In1 Sb1 Sn1 (F-43m, no. 216), cell parameters taken from InSnBi by DFT-HSE06 -> density of states within about 0.2 eV of the Fermi level 0.331 states/eV per atom, mean Fermi velocity 6.521 10⁵ m/s
Ag1 B1 Hg2 Se4 (I-4, no. 82), -1.6% isotropic strain within the (001) plane by DFT-PBEsol -> lowest optical phonon at the zone centre (negative if imaginary) 15.92 cm⁻¹
Al1 Ga2 N1 P2 (I-4m2, no. 119), -3.6% isotropic strain within the (001) plane by PBEsol+D3(BJ) -> calculated band gap 0.3 eV
Cd1 Hg1 Se1 Te1 (P3m1, no. 156) by DFT-r2SCAN -> density 6.681 g/cm³, mean distance to the nearest neighbour 2.734 Å, lattice constant a 4.500 Å, lattice constant c 14.73 Å, mean distance from the Hg site to its 4 nearest neighbours 2.743 Å
Al2In2NP3 (Cm) by DFT-PBEsol -> formation energy -0.3 eV per atom
Al1 Sb2 Tl1 (I-42d, no. 122) by DFT-r2SCAN -> lowest optical phonon at the zone centre (negative if imaginary) 33.50 cm⁻¹
VPt3 (Pm-3m) by MACE-MPA-0 (machine-learned potential) -> volume 15 Å³ per atom; vs measured: volume = 14.49 Å³/atom (diffraction)
F6 Ni1 Zr1 (Fm-3m, no. 225), -0.75% isotropic strain within the (001) plane by DFT-HSE06 -> volume 16 Å³ per atom
Pd1 V5 (Cmmm, no. 65) by MACE-MPA-0 (machine-learned potential) -> bulk modulus 185 GPa
Al1 Mn1 Si1 (I4/mmm, no. 139) by DFT-HSE06 -> density of states within about 0.2 eV of the Fermi level 0.222 states/eV per atom
Al2 Ge1 O5 (Cmcm, no. 63) by rigid-ion Morse (force field) (remark: doubtful: it relaxed to a cell whose proportions differ from the given one's by over 8%) -> shear modulus (Hill average) 95.60 GPa, Young's modulus (Hill average) 248.6 GPa, Poisson's ratio (Hill average) 0.300, longitudinal speed of sound in a polycrystal 8.740 km/s, transverse speed of sound in a polycrystal 4.670 km/s, elastic Debye temperature 726.1 K
N1 Sc1 Zn1 Zr2 (P4/mmm, no. 123) by r²SCAN+D3(BJ)+SOC -> volume 17 Å³ per atom